Calculated properties

Crystal	Space group	Case	Functional	Remark	Result	measured
BiSbSeTe2	R3m	-	MACE-MPA-0+D3(BJ) (machine-learned potential)	-	formation energy per atom -0.27 eV per atom	-
monoclinic germanium monophosphide	-	-	LAK	-	theoretical smallest direct gap 1.023 eV	band gap 0.9 eV
alpha-tungstic oxide	P4/nmm	-	HSE06@PBE	-	theoretical band gap 2.21 eV	WO3 (phase not stated): band gap 2.8 eV (indirect, approximate)
GeSiS4	I-4	-	GGA-PBE	-	static dielectric constant κ 8.2	-
sodium ferrite	R3̄m	ferromagnetic (112̄0) planes stacked antiferromagnetically	rev-vdW-DF2	doubtful: it includes the strain energy of another functional's geometry	E − EFM (reference started ferromagnetic) 30.35 meV per Fe atom	-
Fe₄Co	I4/mmm	-	GGA-PBE	-	theoretical density 8.112 g/cm³; average nearest-neighbor distance 2.450 Å; lattice parameter a 2.450 Å; lattice parameter c 19.26 Å; average distance from the Co site to its 12 nearest neighbors 2.507 Å	-
indium monobromide	-	2D sheet	revPBE	-	IP 5.11 eV	-
Sn2Pb2CGe3	R3m	-	PET-OMat-S (machine-learned potential)	-	bulk modulus 45 GPa	-
SnPtS₂Se₂	-	2D sheet, uniaxial strain of +1% in the sheet plane, transverse to the shortest primitive vector	rev-vdW-DF2	doubtful	IP 5.54 eV	-
titanium(III) bromide	-	2D sheet, uniaxial strain of -1.5% parallel to the shortest primitive vector	r²SCAN	-	IP 5.16 eV	-
K2MnCo2O4	Cc	-	PBE+U	-	volume per atom 15.4 A^3/atom	-
W₂MoVS₈	Pmm2	-	PBE+D3(BJ)	-	D(E) averaged from about 0.4 eV below to about 0.4 eV above EF 0.235 states/eV per atom	-